{"formula": "tetragonal ScGeO", "sg": "P4/nmm, #129", "xc": "DFT-r2SCAN", "shear modulus [GPa]": 51, "Young's modulus [GPa]": 131}
{"formula": "rhombohedral ZnGaPS", "sg": "R3m, #160", "xc": "DFT-HSE06", "computed band gap [eV]": 1.53}
{"formula": "trigonal Co₂Be₂B", "sg": "P3̄m1, #164", "xc": "DFT-PBEsol", "density [g/cm³]": 5.37, "energy above competing phases [meV/atom]": 401, "states at Fermi level [per eV per atom]": 0.42}
{"formula": "tetragonal Mg₄BeSe₅", "sg": "I4̄, #82", "xc": "r²SCAN+rVV10", "formation energy [eV/atom]": -1.32}
{"formula": "monoclinic Ga₂Ti₃V₂O₁₂", "sg": "C2/m, #12", "xc": "r²SCAN+U", "density [g/cm³]": 3.90, "energy above competing phases [meV/atom]": 54}
{"formula": "hexagonal VRe₄N₃", "sg": "P6̄m2, #187", "xc": "DFT-r2SCAN", "computed band gap [eV]": 0.00}
{"formula": "rhombohedral GaGe₂As", "sg": "R3m, #160", "xc": "r²SCAN with the gap of HSE06, with independent particles", "film's extinction coefficient k at 365 nm": 1.61, "film's refractive index n at 365 nm": 3.91}
{"formula": "Bi8TiF6", "sg": "P21/m", "xc": "DFT-HSE06", "computed band gap [eV]": 1.21}
{"formula": "AgSbO3", "sg": "Fd-3m", "xc": "DFT-HSE06", "computed least direct gap [eV]": 2.08, "lab value": "band gap = 2.3 eV (powder, spectroscopic ellipsometry)"}
{"formula": "orthorhombic Zr₂MnNi₃Sb₃", "sg": "Imm2, #44", "xc": "DFT-r2SCAN", "bulk modulus [GPa]": 124}
{"formula": "Zn2NiO4", "sg": "P4122", "case": "(001) surface, no spin", "xc": "r²SCAN+U", "surface energy [J/m2]": 1.34}
{"formula": "YSc2Zr", "sg": "R-3m", "xc": "DFT-PBEsol", "volume [Å³/atom]": 24.7}
{"formula": "rhombohedral Ta₂Fe₃AlSb", "sg": "R3m, #160", "xc": "DFT-r2SCAN", "formation energy [eV/atom]": -0.15}
{"formula": "tetragonal Fe₈Co₃Ni", "sg": "P4/mmm, #123", "case": "(112) surface plane", "xc": "DFT-r2SCAN", "surface energy [J/m2]": 2.70}
{"formula": "tetragonal Ta₅AlSb₂", "sg": "I4/mcm, #140", "xc": "r²SCAN+rVV10", "bulk modulus [GPa]": 195}
{"formula": "tetragonal W₅Cu₂Al₁₃", "sg": "I4/m, #87", "xc": "Meep, on r²SCAN", "wire-grid extinction ratio at 365 nm [dB]": 51.5, "wire-grid transmittance at 365 nm [%]": 57}
{"formula": "rhombohedral Cu₆Cr₃RhMo₄O₂₄", "sg": "R3̄, #148", "xc": "DFT-HSE06", "computed band gap [eV]": 1.71}
{"formula": "cubic Na₂Sn₂S₃", "sg": "I2₁3, #199", "xc": "r²SCAN+rVV10", "volume [Å³/atom]": 24.2}
{"formula": "α-platinum dioxide", "sg": "P6₃mc, #186", "xc": "HSE06+D3", "computed least direct gap [eV]": 3.78, "computed band gap with spin-orbit coupling [eV]": 3.22, "density [g/cm³]": 10.98, "energy above competing phases [meV/atom]": 86, "lab value": "PtO2 (P-3m1): band gap = 1.3 eV (film, optical); PtO2 (phase not stated): density = 10200 kg/m³ (298 K)"}
{"formula": "orthorhombic SrCaZr₂O₆", "sg": "Pmc2₁, #26", "xc": "DFT-r2SCAN", "volume [Å³/atom]": 13.4}
{"formula": "orthorhombic LuAlGeO₅", "sg": "Pbam, #55", "xc": "DFT-r2SCAN", "formation energy [eV/atom]": -2.99}
{"formula": "orthorhombic MgNb₂O₄", "sg": "Pnnm, #58", "case": "(010) surface plane", "xc": "DFT-r2SCAN", "remark": "may be polar", "surface energy [J/m2]": 1.97}
{"formula": "C14 Laves phase ScTc2", "sg": "P63/mmc", "xc": "DFT-r2SCAN", "formation energy [eV/atom]": -0.32}
{"formula": "CoNi3Be5", "sg": "I4mm", "xc": "DFT-r2SCAN", "phonon-limited resistivity at 300 K along the best direction in r2SCAN [μΩ cm]": 8.12, "ratio of the highest to the lowest resistivity by direction in r2SCAN": 1.44, "phonon-limited resistivity at 77 K by Ziman's formula in r2SCAN [μΩ cm]": 0.68, "rise of the phonon-limited resistivity with temperature at 300 K [% per K]": 0.454, "Drude lifetime of the electrons at 300 K in r2SCAN [fs]": 24.4, "plasma energy in r2SCAN [eV]": 4.71}
{"formula": "tetragonal Si₃C₂S₂", "sg": "P4̄m2, #115", "case": "(001) surface plane", "xc": "r²SCAN+rVV10", "surface energy [J/m2]": 0.17}
{"formula": "YAl(BO3)2", "sg": "R-3", "case": "temperature: 300", "xc": "DFT-r2SCAN", "lattice thermal conductivity in its best direction at 300 K by the Boltzmann equation in r2SCAN [W/(m K)]": 12.52, "mean lattice thermal conductivity with one isotope of each element at 300 K by the Boltzmann equation in r2SCAN [W/(m K)]": 11.72, "share of the heat-carrying phonons' scattering that is by four-phonon collisions at 300 K by the Boltzmann equation in r2SCAN [%]": 3.5, "free path beyond which half of the heat is carried at 300 K by the Boltzmann equation in r2SCAN [nm]": 49.8, "lattice thermal conductivity along a at 300 K by the Boltzmann equation in r2SCAN [W/(m K)]": 12.52, "lattice thermal conductivity along b at 300 K by the Boltzmann equation in r2SCAN [W/(m K)]": 12.52}
{"formula": "galenobismutite (PbBi₂S₄)", "xc": "DFT-HSE06", "formation energy [eV/atom]": -0.41}
{"formula": "tetragonal TlAg₄S₃", "sg": "P4/mmm, #123", "xc": "DFT-r2SCAN", "formation energy [eV/atom]": -0.12}
{"formula": "hexagonal Mg₅Hg₃", "sg": "P6₃/mcm, #193", "xc": "DFT-r2SCAN", "formation energy [eV/atom]": -0.23, "lab value": "formation enthalpy = -217 kJ/mol for Mg5Hg3 (298 K, Knudsen effusion mass spectrometry)"}
{"formula": "triclinic Li₂Cu₈B₁₉C₂₂N₁₉I₁₀", "sg": "P1, #1", "xc": "r²SCAN+rVV10", "formation energy [eV/atom]": -0.73}
{"formula": "tetragonal LaPdSi₃", "sg": "I4mm, #107", "case": "(112) surface plane", "xc": "DFT-r2SCAN", "surface energy [J/m2]": 1.10}
{"formula": "rhombohedral MgGe₂Sb₂Se₂", "sg": "R3̄m, #166", "xc": "r²SCAN+rVV10", "density [g/cm³]": 4.95, "energy above competing phases [meV/atom]": 70, "cohesive energy [eV/atom]": 3.42}